Computed values

PBEsol run on Hf4O2AsTe [P-6m2] finished: mean atomic volume = 16.1 Å³/atom
PBEsol run on 2H-Si, under uniaxial strain of -0.5% in the [0001] direction finished: mean atomic volume = 20.0 Å³/atom [expt.: unstrained Si (Fd-3m): volume = 20.02 Å³/atom (298 K, diffraction)]